Calculations on InGaO3 II (+1.5% uniaxial strain along [0001]) with PBEsol yield an energy relative to the unstrained cell of 1.359 meV/atom and a uniaxial stress, positive in tension of 2.951 GPa. With GFN1-xTB (tight binding), we obtain for WMoS2Se2 (No. 156) (-1% biaxial strain in the (0001) plane) a volume of 18 Å³ per atom. Calculations on cubic perovskite SrZrO3 with PET-MAD-S 1.6 (machine-learned potential) yield a shear modulus (Hill average) of 93.80 GPa, a Young's modulus (Hill average) of 235.0 GPa, an elastic constant C11 of 331.9 GPa, an elastic constant C12 of 71.27 GPa, an elastic constant C44 of 75.09 GPa and a Poisson's ratio (Hill average) of 0.252. In the lab, SrZrO3 (Pnma) shows a Poisson's ratio of 0.25. In the lab, SrZrO3 (perovskite, Pnma) shows a Young's modulus of 170 GPa. With SevenNet-0 (machine-learned potential), we obtain for BaSrNb2O6 (No. 123) (at 5 GPa) a volume of 14 Å³ per atom. Calculations on InGaPAs (No. 160) (+1% biaxial strain in the (0001) plane) with HSE06 yield a calculated smallest direct gap of 0.677 eV. With PBEsol, we obtain for an atomically thin sheet of AlCoP2S6 an electron affinity of 3.9 eV. Calculations on Cd2TeS (P4/mmm) with LDA yield a volume of 23 Å³ per atom. Calculations on wurtzite ZnS (No. 186) with PBE+D3(BJ) yield a volume of 20 Å³ per atom. In the lab, it shows a volume of 19.81 Å³/atom (diffraction). Calculations on B2 AuZn (Pm-3m) (-2.4% biaxial strain in the (001) plane) with PBEsol (remark: without LO-TO splitting) yield a highest zone-center phonon frequency of 157 cm⁻¹. With PBE, we obtain for In4PO4Cl (No. 12) a mean distance from the In site to its first shell of neighbours of 2.210 Å. With r2SCAN, we obtain for Ti4CrFe2Co (No. 160) (remark: doubtful: it includes the strain energy of another functional's geometry) a formation energy of -0.2 eV per atom. With PBE, we obtain for Ge2SSe (No. 166) a volume of 21 Å³ per atom. With PBEsol, we obtain for CaCO3 (No. 40) (at 2.5 GPa) a calculated smallest direct gap of 4.891 eV. Calculations on AsI3 (No. 148) (-0.8% uniaxial strain along [1-100]) with r2SCAN+D3(BJ) yield a mean electron effective mass of 0.69 electron masses. With LDA, we obtain for NbSnSi4Ge6 (C222) a volume of 23 Å³ per atom. Calculations on rutile HfO2 with GW (G0W0@PBEsol) yield a calculated smallest direct gap of 5.605 eV. In experiments on HfO2 (monoclinic, P21/c), the smallest direct gap is 5.61 eV (powder, 300 K, diffuse reflectance).